DFT results

Task: estimate the MACE-MPA-0 (machine-learned potential) result for AgCu5 (P-3m1).
Answer: elastic constant C44 36.89 GPa, polycrystalline Poisson's ratio ν (Hill average) 0.343, speed of sound (longitudinal, polycrystalline) 4.462 km s⁻¹, shear sound speed (polycrystalline) 2.181 km s⁻¹ and θD from the mean sound velocity 308.5 K

Task: estimate the SevenNet-0 (machine-learned potential) result for MnCo2Mg3 (P4/mmm, no. 123) (on the lattice of MnCo2Tl3).
Answer: elastic constant C44 32.62 GPa, polycrystalline Poisson's ratio ν (Hill average) 0.142, speed of sound (longitudinal, polycrystalline) 3.529 km s⁻¹, shear sound speed (polycrystalline) 2.280 km s⁻¹ and θD from the mean sound velocity 282.8 K

Q: What does PET-OMat-S (machine-learned potential) give for Sr2AuPd3Ga4 (P-4m2)?
A: The elastic constant C44 is 22.73 GPa, the polycrystalline Poisson's ratio ν (Hill average) is 0.402, the speed of sound (longitudinal, polycrystalline) is 3.482 km s⁻¹, the shear sound speed (polycrystalline) is 1.412 km s⁻¹ and the θD from the mean sound velocity is 172.5 K.

Q: What does r²SCAN give for Ti (titanium) (Fd-3m, no. 227)?
A: The elastic constant C44 is 36.52 GPa, the maximum local spin moment is 0.975 Bohr magnetons, the polycrystalline Poisson's ratio ν (Hill average) is 0.334, the speed of sound (longitudinal, polycrystalline) is 5.836 km s⁻¹, the shear sound speed (polycrystalline) is 2.914 km s⁻¹ and the θD from the mean sound velocity is 370.4 K.
When Ti (P63/mmc) is measured, the longitudinal speed of sound is 6.004 km/s (polycrystal, 298 K, ultrasonic), the transverse speed of sound is 3.125 km/s (polycrystal, 295 K) and the Debye temperature is 420 K (low-temperature value). When Ti (α hcp, P63/mmc) is measured, the Poisson's ratio is 0.32.

Q: What does MACE-MPA-0 (machine-learned potential) give for CuNi5Mn2 (I4/mmm)?
A: The elastic constant C44 is 124.0 GPa, the polycrystalline Poisson's ratio ν (Hill average) is 0.278, the speed of sound (longitudinal, polycrystalline) is 6.055 km s⁻¹, the shear sound speed (polycrystalline) is 3.355 km s⁻¹ and the θD from the mean sound velocity is 491.2 K.

Q: What does SevenNet-l3i5 (machine-learned potential) give for Ba3OS2 (P-3m1, no. 164) (P3m1 order with 17% unlike pairs)?
A: The elastic constant C44 is 29.05 GPa, the maximum phonon frequency at Γ (simulation cell) is 282.3 1/cm, the configurational energy relative to the ordered P-3m1 structure containing 33% unlike pairs is -0.846 meV atom⁻¹, the polycrystalline Poisson's ratio ν (Hill average) is 0.297, the speed of sound (longitudinal, polycrystalline) is 3.989 km s⁻¹ and the shear sound speed (polycrystalline) is 2.143 km s⁻¹.

Task: estimate the r²SCAN result for Co7SnAl4 (P-3m1) (remark: doubtful).
Answer: elastic constant C44 64.68 GPa, polycrystalline Poisson's ratio ν (Hill average) 0.275, speed of sound (longitudinal, polycrystalline) 6.047 km s⁻¹, shear sound speed (polycrystalline) 3.370 km s⁻¹ and θD from the mean sound velocity 482.8 K

Q: What does PET-OMat-S (machine-learned potential) give for Pd2Cd (P63/mmc, no. 194)?
A: The elastic constant C44 is 15.76 GPa, the polycrystalline Poisson's ratio ν (Hill average) is 0.381, the speed of sound (longitudinal, polycrystalline) is 3.966 km s⁻¹, the shear sound speed (polycrystalline) is 1.739 km s⁻¹ and the θD from the mean sound velocity is 227.2 K.